{"compound": "AgHSe", "space_group": "Aem2", "system": "(100)-plane biaxial strain: +2%", "method": "r²SCAN+rVV10", "volume [Å³/atom]": 20.4}
{"compound": "NiAu", "space_group": "P4/nmm", "system": "at a pressure of 8 GPa", "method": "r²SCAN+rVV10", "volume [Å³/atom]": 13.3}
{"compound": "MgNa2SiSe4", "space_group": "I-42m", "method": "SCAN", "volume [Å³/atom]": 27.1}
{"compound": "CsMg2Cd2P3", "space_group": "R-3m", "method": "MACE-MPA-0 (machine-learned potential)", "volume [Å³/atom]": 25.9}
{"compound": "W2Mo4CoRu3", "space_group": "Amm2", "method": "r2SCAN meta-GGA", "volume [Å³/atom]": 14.9}
{"compound": "BaCaZn2Al2", "space_group": "P-3m1", "method": "HSEsol", "volume [Å³/atom]": 24.7}
{"compound": "PbSnSSe", "space_group": "R3m", "system": "(0001)-plane biaxial strain: +2.4%", "method": "DFT-LDA", "volume [Å³/atom]": 25.6}
{"compound": "Cu2InGaTe4", "space_group": "I-4", "method": "r2SCAN meta-GGA", "volume [Å³/atom]": 28.8}
{"compound": "In5N2P2As", "space_group": "R3m", "method": "DFT (PBEsol)", "volume [Å³/atom]": 21.6}
{"compound": "AgCNS", "space_group": "R3m", "system": "under uniaxial strain of +0.5% in the [1-100] direction", "method": "r2SCAN meta-GGA", "volume [Å³/atom]": 22.7, "measured": "unstrained AgCNS (C2/c): volume 17.71 Å³/atom (diffraction)"}
{"compound": "double perovskite NaLa2TaO6", "system": "(010)-plane biaxial strain: -1.6%", "method": "HSE12s+SOC", "volume [Å³/atom]": 13.5}
{"compound": "ZrPdTe4", "space_group": "P-3m1", "method": "OFR2", "volume [Å³/atom]": 27.4}
{"compound": "CdZn2HgSeTe3", "space_group": "Cm", "system": "(001)-plane biaxial strain: +1%", "method": "r²SCAN+D3(BJ)", "volume [Å³/atom]": 29.9}
{"compound": "YbPt2Si2", "space_group": "I4/mmm", "method": "r2SCAN meta-GGA", "volume [Å³/atom]": 17.1}
{"compound": "Pb4CGe3", "space_group": "P-4m2", "system": "(001)-plane biaxial strain: +3%", "method": "rev-vdW-DF2", "volume [Å³/atom]": 30.4}
{"compound": "SrPb3S4", "space_group": "R-3m", "method": "LAK", "volume [Å³/atom]": 28.4}
{"compound": "BaSrMgMoO6", "space_group": "F-43m", "method": "MS0", "volume [Å³/atom]": 12.9}
{"compound": "Pb2CdSe2Te", "space_group": "P3m1", "method": "CAM-B3LYP", "volume [Å³/atom]": 29.5}
{"compound": "SrHOBr", "space_group": "P63mc", "method": "PET-OMAD-S (machine-learned potential)", "volume [Å³/atom]": 19.5}
{"compound": "SrCuO2", "space_group": "Cmcm", "method": "DFT (PBEsol)", "volume [Å³/atom]": 14.0}
{"compound": "BaRuZnGe2", "space_group": "I-4m2", "method": "HSE06 hybrid DFT", "volume [Å³/atom]": 21.6}
{"compound": "Mg3Sc2", "space_group": "R-3m", "method": "r²SCAN+SOC", "volume [Å³/atom]": 23.7}
{"compound": "ScIn2N3", "space_group": "P-3m1", "system": "-1% biaxial strain in the (0001) plane", "method": "MS2", "volume [Å³/atom]": 12.0}
{"compound": "Nb2Ta", "space_group": "C2/m", "system": "under uniaxial strain of +1% in the [100] direction", "method": "r2SCAN meta-GGA", "volume [Å³/atom]": 18.1}